According to PBE, Y₃MnTe₆ in R3, no. 146 has a max. atomic moment of 3.94 Bohr magnetons, a μ$_{0M}$ of 0.14 T, a spin polarization ratio at the Fermi energy (absolute value) of 95 % and an energetic preference for ferromagnetism over the lowest-lying alternative ordering of 10 meV per magnetic atom.
According to r2SCAN+D4, Al2Si3O8(OH)2 in P1 has a layer exfoliation energy of 14.4 meV/Å².
According to r2SCAN, BiBO$_{3}$ in R$\bar{3}$c, #167 has a V/N of 13.0 Å³/atom. When BiBO3 (P21/c) is measured, the volume is 13.07 Å³/atom (diffraction).
According to PBEsol, CaPtC$_{2}$N$_{2}$ in Amm2, #38 (compare: mixture) has a V$_{PBEsol}$ of 17.82 Å³/atom and a formation energy calculated with the PBEsol functional of -0.309 eV/atom.
At the r2SCAN+rVV10 level, KC8Cl in P3m1 shows an enthalpy of formation of -0.39 eV/atom.
According to r2SCAN, USrRa$_{2}$O$_{6}$ in R$\bar{3}$, #148 has a net magnetic moment μ of 0.00 μB/atom.
At the r2SCAN+rVV10 level, K2Zn(CO3)2 in R-3m shows a V/N of 11.8 Å³/atom.
At the r2SCAN level, Al$_{3}$Ga$_{2}$Li$_{5}$O$_{10}$ in R3m, #160 shows an enthalpy of formation of -2.63 eV/atom.
At the r2SCAN+rVV10 level, HgTlCl$_{3}$ in Pnma, #62 shows a computed E$_{g}$ (direct) of 1.84 eV. In the lab, HgTlCl3 (Pnma) shows a band gap of 2.74 eV (single crystal, 292 K, optical absorption edge).
At the LDA level, FeTaP in Pnma, #62 shows a density of 12.27 g/cm³ and a density of states at the Fermi level of 0.24 per eV per atom.
According to r2SCAN+rVV10, SnIn$_{2}$Te$_{4}$ in C2/c, #15 has a density of 5.92 g/cm³ and a cohesive energy of 3.02 eV/atom.
According to HSE06, Au$_{2}$LiNaS$_{4}$ in C2/m, #12 has an enthalpy of formation of -0.53 eV/atom.
According to r2SCAN, NiZrScSi$_{2}$ in C2/m, #12 has a bulk modulus of 145 GPa.
At the r2SCAN linear response, Monte Carlo level, CoCsO$_{2}$ in C2/c, #15 (transition: Néel) shows a Néel temperature from linear-response theory of 513 K. Experimentally, CoCsO2 (Cmce) has a Néel temperature of 423.7 K (by muon-spin relaxation).
According to r2SCAN+rVV10, ReVCl$_{6}$ in Fm$\bar{3}$m, #225 has a max. atomic moment of 2.34 Bohr magnetons, a μ$_{0M}$ of 0.00 T and an energetic preference for ferromagnetism over the lowest-lying alternative ordering of -210 meV per magnetic atom.
According to HSE06, GaFeLi$_{2}$O$_{4}$ in I$\bar{4}$2m, #121 has a max. atomic moment of 3.82 Bohr magnetons, a μ$_{0M}$ of 0.00 T and an energetic preference for ferromagnetism over the lowest-lying alternative ordering of -7 meV per magnetic atom.
At the r2SCAN level, U$_{3}$ThS$_{4}$ in Pm$\bar{3}$m, #221 shows a max. atomic moment of 2.43 Bohr magnetons, a μ$_{0M}$ of 0.00 T, a spin polarization ratio at the Fermi energy (absolute value) of 0.0 % and an energetic preference for ferromagnetism over the lowest-lying alternative ordering of -10 meV per magnetic atom.
At the r2SCAN+U level, UPO$_{4}$Cl in Cmcm, #63 (remark: the magnetic order is undecided) shows a max. atomic moment of 1.68 Bohr magnetons, a μ$_{0M}$ of 0.21 T and an energetic preference for ferromagnetism over the lowest-lying alternative ordering of 0.0 meV per magnetic atom.
According to r2SCAN, Al$_{3}$OsSc$_{3}$Si$_{2}$ in P$\bar{6}$2m, #189 has a bulk modulus of 118 GPa.
At the r2SCAN level, WK$_{2}$O$_{4}$ in Fd$\bar{3}$m, #227 shows a density of 4.40 g/cm³, an energy above the convex hull of competing phases of 31 meV/atom and a cohesive energy of 5.35 eV/atom. Experiment gives WK2O4 (monoclinic, C2/m) a density of 4.208 g/cm³.
At the r2SCAN level, LuPS in P4/nmm, #129 shows a V/N of 18.2 Å³/atom.
According to PBE, K2O in P42/mnm has an enthalpy of formation of -0.98 eV/atom. Experimentally, K2O (cubic, Fm-3m) has a formation enthalpy of -363 kJ/mol.
At the GW (G0W0 from r2SCAN) level, VErO$_{4}$ in I4$_{1}$/amd, #141 (remark: 4f levels left out) shows a computed VBM–CBM gap of 5.20 eV.
At the PBE level, Ba$_{3}$SbBO$_{3}$ in P6$_{3}$/mmc, #194 shows a V/N of 25.1 Å³/atom.